Calculated properties

| Crystal | Space group | Method | Theoretical band-gap energy [eV] | measured |
|---|---|---|---|---|
| K2Te | Fm-3m | DFT-HSE06 | 3.00 | - |
| CaAg2Cl4 | Cmmm | DFT-HSE06 | 2.89 | - |
| Sr2PdTiO6 | C2/m | DFT-r2SCAN | 1.07 | - |
| Rb3BrF2 | P-3m1 | DFT-HSE06 | 5.16 | - |
| KAg5Se | Cmcm | r²SCAN+rVV10 | 0.00 | - |
| scheelite-type NaBiW2O8 | I-4 | r²SCAN+rVV10 | 3.36 | NaBiW2O8 (alloy, I41/a): band gap = 3.5 eV (300 K, optical transmission) |
| LiCa2NTe | P4/mmm | DFT-r2SCAN | 0.71 | - |
| KLa2CuTeS3 | Cmcm | DFT-r2SCAN | 1.66 | - |